optB88-vdW gives tetragonal ReMoO6 (space group P4212, no. 90) (-3% (100) biaxial strain) a density of states N(E) averaged over approximately EF ± 0.4 eV of 0.150 states/eV per atom.

r²SCAN predicts that cubic MnTe2 (space group Pa-3, no. 205) has a density of states N(E) averaged over approximately EF ± 0.4 eV of 0.446 states/eV per atom, a degree of spin polarisation around EF of 15.45 % and a largest on-site spin moment of 3.615 Bohr magnetons. Measurements on it find an ordered moment of 4.28 μB (for Mn, at 4 K).